DFT results

formula  space group  case  method  remark  result  lab value
Pt2HgCd  I4/mmm  -  r2SCAN  -  line resistivity at 8 nm linewidth and 300 K (square cross-section, r2SCAN) 13.7 uOhm cm  -
PbPo(210) surface  Fm-3m, cubic  -  r2SCAN+rVV10  -  surface energy 0.39 J/m2  -
RaGeAs2  P2_1/c, monoclinic  -  HSE06+D3  -  ΔH_f -0.65 eV per atom  -
AlTi4N5  R-3m  -  r2SCAN  -  density ρ 5.17 g/cm³; energy of cohesion 6.44 eV per atom; total DOS at the Fermi energy 0.307 per eV per atom  -
Ga7AsN8  Cm, monoclinic  carriers: electrons  HSE06  -  minimum vertical separation between the two lowest conduction bands near the CBM (HSE06, up to 5 eV) 0.14 eV; HSE06 limited electron DOS mass 0.56 m0  -
BHS  R3m, rhombohedral  -  vdW-DF3-opt2  -  theoretical band gap E_g 3.57 eV  -
KBeP  P4/nmm  temperature: 300  Boltzmann equation in PET-MAD, on a structure that the potential relaxed and DFT didn't  -  proportion of lattice thermal conductivity due to interband phonon tunnelling at 300 K (Boltzmann transport, machine-learned interatomic potential) 1.00 %; τ_4ph⁻¹/τ_tot⁻¹ for heat-carrying phonons at T = 300 K (machine-learned potential, Boltzmann equation) 7.0 %; phonon mean free path at 50% cumulative lattice thermal conductivity at 300 K (BTE, machine-learning potential) 30.0 nm; BTE-calculated a-axis lattice thermal conductivity κ_L at T = 300 K using a machine learning potential (MLP) 12.16 W m-1 K-1; κ_ph,b (300 K, MLIP + BTE) 12.16 W m-1 K-1; phonon thermal conductivity along the c axis at 300 K from the BTE with an ML potential 4.06 W m-1 K-1  -
LiAlW4Si7N16  R-3m, rhombohedral  -  r2SCAN  -  shear modulus G 83 GPa; modulus of elasticity in tension 202 GPa  -
CdAlGe3Si3AsS  R3m, rhombohedral  -  HSE06  -  theoretical E_g (direct) 1.22 eV  -
ZnThN2  Pnma, orthorhombic  -  Boltzmann equation in r2SCAN  -  average relative linewidth ⟨Γ/ω⟩ at 300 K from the r2SCAN phonon Boltzmann equation 9.00 %  -
BaN4  Pnma  -  r2SCAN  the magnetic order is undecided  maximum local magnetic moment 0.10 μB; saturation magnetization 0.00 T; absolute DOS spin polarization at E_F 37 %; energy advantage of parallel spin alignment over the best alternative arrangement 4 meV per magnetic atom  -
NbReS4  Pmma, orthorhombic  -  HSE06+D3  -  theoretical E_g (direct) 1.90 eV; density ρ 6.62 g/cm³; energy relative to the most stable decomposition products -90 meV per atom  NbReS4 (alloy, P-6m2): optical gap 1.03 eV (1 layer, FTIR absorption onset)
ScGeTe  P-3m1, trigonal  -  r2SCAN  -  density ρ 5.12 g/cm³; energy of cohesion 4.20 eV per atom; total DOS at the Fermi energy 0.186 per eV per atom  -
CoNi4Zn2Si8  R-3m  -  r2SCAN  -  volume 13.1 Å3/atom  -
Hf2N(0001) surface  R-3m, rhombohedral  -  r2SCAN+rVV10  -  surface energy 2.28 J/m2  -
TaPo2Te3  Cmcm  (041) surface  r2SCAN+rVV10  -  work function φ 4.36 eV  -